Calculated properties

HSEsol predicts that Zn2Al2Se5 (Cc) has a calculated bandgap energy of 2.93 eV. DFT-HSE06 predicts that Li₃CuHgZnSnSiS₈ (P1) has a calculated bandgap energy of 2.37 eV. DFT-HSE06 predicts that the calcium indium antimonide Ca₅In₂Sb₆ (Pbam) has a calculated bandgap energy of 0.63 eV. In experiments on it, the optical gap is 0.64 eV (Ca5Ga2As6 type, optical absorption). DFT-HSE06 gives SrLaAlTiO6 (R3) a calculated bandgap energy of 4.70 eV. DFT-HSE06 gives Ca₃Ga₂As₂S₂ (P6₃/mmc) a calculated bandgap energy of 1.46 eV. r2SCANh gives the calcium tungsten oxide Ca₃WO₆ (P2₁/c) a calculated bandgap energy of 4.51 eV. Experiment gives it a band gap of 3.6 eV (powder, diffuse reflectance). DFT-HSE06 predicts that Be₃Ga₄AlSi₃BN₁₂ (Pc) has a calculated bandgap energy of 5.63 eV. DFT-r2SCAN predicts that the potassium sodium palladium phosphide KNa₃Pd₁₀P₂₀ (P1̄) has a calculated bandgap energy of 0.83 eV. r2SCANh gives Fe₄Sb₂O₉ (Pbam) a calculated bandgap energy of 2.88 eV. HSEsol predicts that MgAl₆Si₄C₉ (C2/c) has a calculated bandgap energy of 2.04 eV. DFT-r2SCAN gives NdYGaAlO₆ (P1̄) (remark: 4f levels left out) a calculated bandgap energy of 5.56 eV. vdW-DF-cx gives Ba₂Cu intermetallic (R3m) a calculated bandgap energy of 0.00 eV. DFT-HSE06 predicts that the manganese tantalum tungsten selenide MnTaW₆Se₁₆ (Amm2) has a calculated bandgap energy of 0.61 eV. DFT-HSE06 gives BaSi₄O₉ (C2/m) a calculated bandgap energy of 6.66 eV. DFT-HSE06 gives AgS3 (C2) a calculated bandgap energy of 1.76 eV. DFT-r2SCAN gives the calcium tantalum oxide Ca₂Ta₂O₇ (Fd3̄m) a calculated bandgap energy of 2.77 eV. DFT-HSE06 gives the sodium barium copper selenide NaBaCuSe₂ (Fddd) a calculated bandgap energy of 2.01 eV. DFT-r2SCAN gives AcPd3 (Pm-3m) a calculated bandgap energy of 0.00 eV. DFT-HSE06 gives defect chalcopyrite HgIn₂Te₄ a calculated bandgap energy of 1.30 eV. As measured, it has a band gap of 0.86 eV. DFT-HSE06 predicts that CdBe2S3 (Cmc21) has a calculated bandgap energy of 4.23 eV. DFT-HSE06 gives Ba2CrS4 (P21/m) a calculated bandgap energy of 1.85 eV. DFT-r2SCAN gives the barium beryllium tantalum oxide Ba₅BeTa₂₄O₆₆ (C2) a calculated bandgap energy of 3.92 eV. r2SCAN+rVV10 gives Ba₂MnO₃I (P4/nmm) a calculated bandgap energy of 0.00 eV. DFT-HSE06 gives Na2BaMg(PO4)2 (P-3) a calculated bandgap energy of 7.09 eV. DFT-HSE06 predicts that the ruthenium silicide Ru₂Si₃ (Pbcn) has a calculated bandgap energy of 1.09 eV. In experiments on it, the band gap is 0.7 eV (orthorhombic, resistivity vs temperature). r2SCANh predicts that BiRhHf₁₆Ti₆O₄₈ (Cmmm) has a calculated bandgap energy of 1.92 eV. r2SCAN+rVV10 gives LiGe₄Se (P3̄m1) a calculated bandgap energy of 0.00 eV. DFT-r2SCAN gives 14H-SiC (P3m1) a calculated bandgap energy of 2.17 eV. Experimentally, SiC (4H polytype, P63mc) has a band gap of 3.26 eV. DFT-r2SCAN predicts that the calcium gallium phosphide Ca₃Ga₂P₄ (Pnnm) has a calculated bandgap energy of 0.95 eV. DFT-r2SCAN gives the tantalum iron aluminum antimonide Ta₂Fe₃AlSb (R3m) a calculated bandgap energy of 0.92 eV. r2SCANh predicts that the bismuth gallium oxide BiGaO₃ (R3c) has a calculated bandgap energy of 4.34 eV. r2SCAN+D4 predicts that VTeO₄Cl (P2₁) has a calculated bandgap energy of 2.18 eV.